| formula | space group | case | theory | mean atomic volume [Å3/atom] | observed |
|---|---|---|---|---|---|
| MgGeO3 (magnesium metagermanate) | No. 146 | -3.6% biaxial strain in the (0001) plane | PBEsol | 9.1 | unstrained MgGeO3 (C2/c): volume = 10.88 Å³/atom (293 K, diffraction) |
| ScTe2 | No. 71 | +1% uniaxial strain along [010] | SevenNet-l3i5 (machine-learned potential) | 28.2 | - |
| CTe2 (carbon ditelluride) | No. 60 | - | HSE06+D3 | 38.7 | - |
| MoNbSe6W | No. 8 | at 1 GPa | GFN1-xTB (tight binding) | 18.1 | - |